Computed values

r²SCAN run on TaTc2O9 (#164) finished: formation energy per atom = -0.67 eV/atom
r²SCAN run on Sr5Nb5O17 (Pnnm) finished: volume = 13.7 A^3/atom; vs measured: volume = 13.62 Å³/atom (295 K, diffraction)
r2SCANh run on CuGaVO5 (Pnma) finished: volume = 11.8 A^3/atom
r²SCAN run on Y2TiN2 (#194) finished: ρ = 5.09 g/cm³, energy relative to competing phases = 283 meV/atom, cohesive energy = 5.83 eV/atom, electronic density of states at the Fermi level N(EF) = 0.42 per eV per atom
HSE06 run on Pb3YbSn2S8 (P1) finished: theoretical lowest direct bandgap = 1.31 eV
r2SCAN+rVV10 run on CdSn2As2 (#5) finished: total magnetic moment per atom = 0.00 μB/atom
r²SCAN run on Nb3Ag5 (#123) finished: total magnetic moment per atom = 0.00 μB/atom
r²SCAN run on LiTa12O12 (#229) finished: modulus of elasticity in shear = 172 GPa, elastic modulus (E) = 428 GPa
r2SCAN+rVV10 run on Hf2O3(TeO3) (#14) finished: formation energy per atom = -2.88 eV/atom
r2SCAN+U run on RbFe3V2O10 (#146) finished: formation energy per atom = -2.00 eV/atom
r²SCAN run on PrCo2Al8 (Pbam) (remark: 4f moments left out) finished: total magnetic moment per atom = 0.00 μB/atom
r²SCAN run on NdInVN3 (P4/nmm) finished: formation energy per atom = -0.96 eV/atom